Within PBE+U, Y₃BiMn₄O₁₄ (space group R-3m) is found to have a formation energy of -2.61 eV atom⁻¹.
Within HSE06@PBE, Na2BiSbO6 (space group R3) (+1% biaxial strain in the (0001) plane) is found to have a calculated energy gap of 2.73 eV.
In experiments on unstrained CuSnF6 (LiSbF6 type, R-3), a = 5.13, c = 13.82 Å. Within DFT-PBEsol, CuSnF6 (space group R-3) (-2% uniaxial strain along [0001]) is found to have a unit-cell parameter a of 5.249 Å, a c lattice constant of 13.58 Å, a mass density of 4.553 g cm⁻³, an average nearest-neighbor distance ⟨dNN⟩ of 1.991 Å, a minimum first-shell coordination distance d_min of Sn of 1.990 Å and a first-shell Sn bond distance (max.) of 1.990 Å.
Th₂BiN₂ (space group I4/mmm) (at 2 GPa) was studied in DFT-PBEsol, where its lowest zone-center optical phonon frequency (negative if imaginary) equals 62.21 cm^-1.
PtCoOSe (space group R3m) (ε_[1-100] = +2.25%, uniaxial) was studied in PW91 (remark: doubtful), where its near-Fermi-level density of states (DOS, window half-width ≈ 0.2 eV) equals 0.491 states/eV per atom.
GaAlSb2 (space group Cm) was studied in DFT-PBE, where its mass density equals 4.699 g cm⁻³, its average nearest-neighbor distance ⟨dNN⟩ equals 2.689 Å, its unit-cell parameter a equals 22.76 Å, its b-axis lattice constant equals 4.390 Å, its c lattice constant equals 7.220 Å and its β (conventional cell) equals 90.01 deg.
Experiment gives Mn3O4 (hausmannite, I41/amd) an ordered moment of 3.05 μB (for Mn, 29 K, octahedral B site). Within DFT-r2SCAN, Mn₃O₄ (space group Fd-3m) is found to have a near-Fermi-level density of states (DOS, window half-width ≈ 0.4 eV) of 0.571 states/eV per atom, a spin polarisation near the Fermi level of 99.95 % and a maximum site-projected spin moment of 3.892 Bohr magnetons.
In experiments on NaVO2 (C2/m), a = 5.176, b = 3.008, c = 5.634 Å (powder, 91.5 K, diffraction, on the paper's own axes). Within DFT-PBEsol, NaVO2 (space group C2/m) is found to have a unit-cell parameter a of 5.073 Å, a b-axis lattice constant of 2.905 Å, a c lattice constant of 5.700 Å, a mass density of 4.394 g cm⁻³, an average nearest-neighbor distance ⟨dNN⟩ of 2.087 Å and a β (conventional cell) of 107.6 deg.
Within SCAN, 1T-NbTe₂ (space group P-3m1) ((0001) in-plane biaxial strain of +3%) is found to have a near-Fermi-level density of states (DOS, window half-width ≈ 0.2 eV) of 0.648 states/eV per atom and a mean magnitude of the group velocity on the Fermi surface of 4.449 10⁵ m/s.
Within PET-MAD-S 1.6 (machine-learned potential), anti-CdI2-type Ta₂C ((0001)-plane biaxial strain: +2.4%, cell clamped out of plane) is found to have a total energy per atom referenced to zero strain of 28.83 meV per atom and an average in-plane stress (tensile positive) of 13.42 GPa.
InTe (space group R3m) was studied in PBE+D3 (remark: without LO-TO splitting), where its top zone-centre optical mode equals 206 cm^-1.
Within WC, rock-salt ZrC (space group Fm-3m) is found to have a near-Fermi-level density of states (DOS, window half-width ≈ 0.2 eV) of 0.155 states/eV per atom and a mean magnitude of the group velocity on the Fermi surface of 5.563 10⁵ m/s.